Calculated properties

Crystal; Space group; System; Method; Remark; Result; expt.
TaSe₂ (tantalum diselenide); R-3m, No. 166; +1.6% uniaxial strain along [1-100]; rev-vdW-DF2; -; "mean density of states in a window of roughly ±0.2 eV centred on EF 0.563 states/eV per atom; ⟨vF⟩ 4.834 10⁵ m/s; strain-induced change in total energy 2.051 meV per atom; uniaxial stress (tension positive) 1.844 GPa"; -
GeP (germanium phosphide); P-3m1, No. 164; -; r²SCAN+D3(BJ); doubtful: it relaxed to a cell whose proportions differ from the given one's by over 8%; incompressibility 37 GPa; -
CrCd3; Pm-3m; -; MS0; not the ground state; volume per atom 19.4 A^3/atom; -
Sc₄PdAg₂Ga; R-3m, No. 166; -; PBEsol; without LO-TO splitting; top zone-centre optical mode 222 cm^-1; -
β-tin monosulfide; Cmcm, No. 63; -; r²SCAN0; -; calculated band gap Eg 1.46 eV; SnS (Pnma): band gap 1.06 eV (single crystal, XPS and inverse photoemission)
In2Si2O7; C2/m; at 3 GPa; LDA; -; calculated min. direct gap 3.043 eV; -
Hf₃NbAl₁₂; Im-3m, No. 229; -; r2SCAN; -; "optical reflectivity at a wavelength of 589 nm 49.55 %; refractive index at 589 nm 2.453; extinction coefficient at 589 nm 2.744; refractive index at 193 nm 1.191; extinction coefficient at 193 nm 2.876"; -
Y₂NiZn; P2₁/m, No. 11; +0.8% uniaxial strain along [001]; PBEsol; -; volume per atom 20.8 A^3/atom; -
CuNi₅Sb₂; I4/mmm, No. 139; -; r2SCAN; -; "unit cell dimension a 5.299 Å; lattice constant c 7.322 Å; ρ_calc 9.700 g/cm³; ⟨dNN⟩ 2.619 Å"; -
IrSnSe₄; P2/m, No. 10; -; HSE06+D3(BJ); -; "mean density of states in a window of roughly ±0.2 eV centred on EF 0.250 states/eV per atom; Voigt–Reuss–Hill shear modulus 41.51 GPa; Hill-averaged Young's modulus 105.3 GPa; Poisson's ratio (Voigt–Reuss–Hill average) 0.269; longitudinal sound velocity vl (polycrystalline) 3.956 km/s; transverse acoustic velocity vT in polycrystalline form 2.225 km/s"; -
Mn2MoN; P-6m2; -; r²SCAN+rVV10; doubtful: it includes the strain energy of another functional's geometry; formation enthalpy -0.08 eV/atom; -
Ru₃Pt₂NiAl₂; P4/mmm, No. 123; +3.6% shear strain between [001] and [110]; LAK; -; mean density of states in a window of roughly ±0.2 eV centred on EF 0.929 states/eV per atom; -
C₈H₁₄O₄; P1, No. 1; +0.5% biaxial strain in the (010) plane; rVV10; -; "unit cell dimension a 5.613 Å; lattice constant b 6.126 Å; lattice constant c 6.536 Å; ρ_calc 1.371 g/cm³; ⟨dNN⟩ 1.104 Å; shortest C–neighbor distance in the first coordination shell 1.098 Å"; -
La₂Ir₃RhGe₄; P-4m2, No. 115; -; LDA; doubtful: the k-mesh, or the interpolation on it, may be too coarse; mean density of states in a window of roughly ±0.2 eV centred on EF 0.569 states/eV per atom; -
perovskite-type Mn4C; Pm-3m; -; LDA; doubtful: it includes the strain energy of another functional's geometry; formation enthalpy 0.12 eV/atom; -
GeSi₈C; R3m, No. 160; -1.5% uniaxial strain along [11-20]; r2SCAN; -; "unit cell dimension a 3.727 Å; lattice constant c 45.93 Å; ρ_calc 2.817 g/cm³; ⟨dNN⟩ 2.210 Å; shortest C–neighbor distance in the first coordination shell 1.903 Å; longest C–neighbour distance in the first coordination sphere 1.903 Å"; -
KBiSe₂; P4/mbm, No. 127; -; PBEsol; -; volume per atom 27.7 A^3/atom; KBiSe2 (R-3m): volume 30.22 Å³/atom (298 K, diffraction)
Li₃VO₄ (lithium orthovanadate); P2/c, No. 13; -3% uniaxial strain along [010]; PBEsol; -; volume per atom 8.2 A^3/atom; unstrained Li3VO4 (Pmn21): volume 10.65 Å³/atom (diffraction)
MnHg₃Se₄; P-43m, No. 215; spins ferromagnetic; r2SCAN; -; volume per atom 28.5 A^3/atom; -
Li₂MnCl₄; I-42m, No. 121; +0.8% biaxial strain in the (001) plane; r2SCAN; -; maximum site-projected spin moment 4.278 Bohr magnetons; -
Mg₂In₂O₅; P6₃/mmc, No. 194; -; HSE06+BSE; -; "optical reflectivity at a wavelength of 589 nm 12.50 %; refractive index at 589 nm 2.094"; -
FeGaIn; Pmmm, No. 47; -; MACE-MPA-0 (machine-learned potential); -; lowest q = 0 optical phonon frequency ν_opt (minus sign if imaginary) 85.75 cm^-1; -
Mo₄Al₂CN; P-31m, No. 162; -; r2SCAN; -; "ρ_calc 7.409 g/cm³; ⟨dNN⟩ 2.291 Å; unit cell dimension a 5.073 Å; lattice constant c 13.99 Å; average distance from the Mo site to its 3 nearest neighbors 2.131 Å"; -
FePt (iron platinum); R-3m, No. 166; -; LDA; doubtful: it includes the strain energy of another functional's geometry; total-energy difference E − E_P4/mmm 111.3 meV per atom; -
U3O8; Cmmm; +1.5% biaxial strain in the (010) plane; PBEsol+U; -; maximum site-projected spin moment 1.061 Bohr magnetons; -
SrMoW₅S₈; P1, No. 1; at 5 GPa; PBEsol; -; mean density of states in a window of roughly ±0.4 eV centred on EF 0.461 states/eV per atom; -
TaV₆; I4/mmm, No. 139; on the lattice of TaNb6; HISS; doubtful: this method may have relaxed the cell to another structure than the given one; mean density of states in a window of roughly ±0.2 eV centred on EF 0.789 states/eV per atom; -
Pb3ZnS4; P-43m; -; r2SCAN; -; formation enthalpy -0.50 eV/atom; -
Fe₃Cu; Pm-3m, No. 221; -; WC; -; "mean density of states in a window of roughly ±0.2 eV centred on EF 0.969 states/eV per atom; ⟨vF⟩ 2.954 10⁵ m/s; spin polarization near the Fermi level 13.83 %; maximum site-projected spin moment 1.941 Bohr magnetons"; -
CH₇N₇O₄; Pc, No. 7; +1.2% biaxial strain in the (001) plane; LDA; doubtful; directionally averaged hole effective mass (harmonic mean) 4.808 m₀; -
LiNbO₃ (lithium niobate); C2/m, No. 12; -; RS-DDH; -; calculated min. direct gap 5.104 eV; LiNbO3 (R3c): smallest direct gap 4.12 eV (optical absorption)
Co2FeAl; Fm-3m; +2.4% biaxial strain in the (110) plane; LDA; -; calculated band gap Eg 0.00 eV; -